Simulation summary

| compound | symmetry | expt. | functional | result |
|---|---|---|---|---|
| C₁₄H₆Br₂O₂ | P1̄ | volume 11.91 Å³/atom (100 K, diffraction) | r2SCAN+rVV10 | volume 11.4 Å³ per atom |
| Al₈La₃Sr | P3m1 | - | r2SCAN meta-GGA | interband ε2 (3 eV) 14; interband ε2 (5 eV) 7.1 |
| Y2MgSn2 | Immm | - | r2SCAN meta-GGA | states at the Fermi level 0.52 per eV per atom |
| YRh2Sb | P21/m | - | r2SCAN meta-GGA | nearest neighbours (Rh–Sb) 2.71 Å; nearest neighbours (Y–Rh) 2.79 Å |
| UMgCsF₆ | Imma | - | r2SCAN+U | mean Bader basin volume (Cs) 35.3 Å³; mean Bader basin volume (Mg) 4.5 Å³; mean Bader basin volume (U) 19.7 Å³; mean Bader basin volume (F) 15.7 Å³ |
| Sn₂Ni₃Sr | C2/m | - | r2SCAN meta-GGA | reflectance (450 nm) 38 %; reflectance (550 nm) 43 %; reflectance (633 nm) 50 %; reflectance (650 nm) 52 % |
| Pd2Pt5Bi | Pbam | - | r2SCAN meta-GGA | electrons per atom (filled shells, Pd 4d) 9.3; band centre from the Fermi level (filled shells, Pd 4d) -2.79 eV; electrons per atom (filled shells, Pt 5d) 9.0; band centre from the Fermi level (filled shells, Pt 5d) -3.00 eV; electrons per atom (filled shells, Bi 6s) 1.7; band centre from the Fermi level (filled shells, Bi 6s) -11.56 eV |
| Pd₅CaGe₂ | Immm | - | r2SCAN meta-GGA | width of hyperbolic range 0.00 eV; mean interband ε2 from 800 to 2500 nm 36 |
| Au₃MgSc₂ | P3̄m1 | - | r2SCAN meta-GGA | interband ε2 (0.5 eV) 122; interband ε2 (0.75 eV) 36; interband ε2 (1 eV) 18; interband ε2 (1.25 eV) 12; interband ε2 (1.5 eV) 8.9; interband ε2 (2 eV) 6.2 |
| PtAu2F6 | P21/c | - | r2SCAN+rVV10 | electron mass (along b) 1.2 m_e; electron mass (at 3° from the normal to the bc plane) 1.9 m_e; electron mass (at 3° from c) 7.1 m_e |
| Ag₂PS₅ | Cm | - | r2SCAN+rVV10 | interband ε2 (3 eV) 1.7; interband ε2 (5 eV) 6.2 |
| Ti₄GaC₂Bi | P6̄m2 | - | r2SCAN meta-GGA | calculated band gap 0.00 eV |
| RhNi₆Co | P4/mmm | - | r2SCAN meta-GGA | states at the Fermi level per eV per atom of its element (Co 3d) 1.01; states at the Fermi level per eV per atom of its element (Ni 3d) 0.90; states at the Fermi level per eV per atom of its element (Rh 4d) 0.85 |
| CrScAsO₆ | P4₂nm | - | r2SCAN+U shifted to the HSE06 gap | refractive index at long wavelengths 2.44; electronic permittivity 5.93; refractive index at 589 nm 2.88; birefringence at long wavelengths 0.003; birefringence at 589 nm 0.346; onset of direct absorption at 1 per μm 1.68 eV |
| CuSnSbTe3 | P21/m | - | HSE06 hybrid DFT | calculated band gap with spin-orbit coupling 0.00 eV |
| C₉H₁₃NO₆S | P2₁ | - | HSE06 hybrid DFT | calculated band gap 5.34 eV |
| C₂₂H₄₂Si₂ | P1̄ | - | r2SCAN+rVV10 | elastic constant (C11) 16.6 GPa; elastic constant (C12) 7.0 GPa; elastic constant (C13) 8.9 GPa; elastic constant (C22) 16.1 GPa; elastic constant (C23) 10.2 GPa; elastic constant (C33) 18.9 GPa |
| Au₂AsP₂ | C2/m | - | HSE06 hybrid DFT | calculated band gap 0.09 eV |
| CoTaB₂ | Pnma | - | r2SCAN meta-GGA | interband ε2 (0.5 eV) 77; interband ε2 (0.75 eV) 52; interband ε2 (1 eV) 61; interband ε2 (1.25 eV) 44; interband ε2 (1.5 eV) 30; interband ε2 (2 eV) 17 |
| Ca₂PN₃ | Cmce | - | r2SCAN shifted to the HSE06 gap | refractive index at 589 nm (along a) 2.14; refractive index at 589 nm (along b) 2.22; refractive index at 589 nm (along c) 2.21 |
| Al₃Rh₂Ru | P4/mmm | - | r2SCAN meta-GGA | nearest neighbours (Ru–Al) 2.55 Å; nearest neighbours (Rh–Al) 2.57 Å |
| Ni₂TiB₄ | Immm | - | r2SCAN meta-GGA | states at the Fermi level per eV per atom of its element (Ti 3d) 0.44; states at the Fermi level per eV per atom of its element (Ni 3d) 0.71; states at the Fermi level per eV per atom of its element (B 2p) 0.17 |
| CoYP | P6₃/mmc | - | r2SCAN meta-GGA | states at the Fermi level per eV per atom of its element (Y 4d) 0.45; states at the Fermi level per eV per atom of its element (Co 3d) 0.84; states at the Fermi level per eV per atom of its element (P 3p) 0.25 |
| AlInAuCa | C2/m | - | r2SCAN meta-GGA | nearest neighbours (Au–Al) 2.63 Å; nearest neighbours (Au–In) 2.88 Å; nearest neighbours (Ca–Au) 3.02 Å |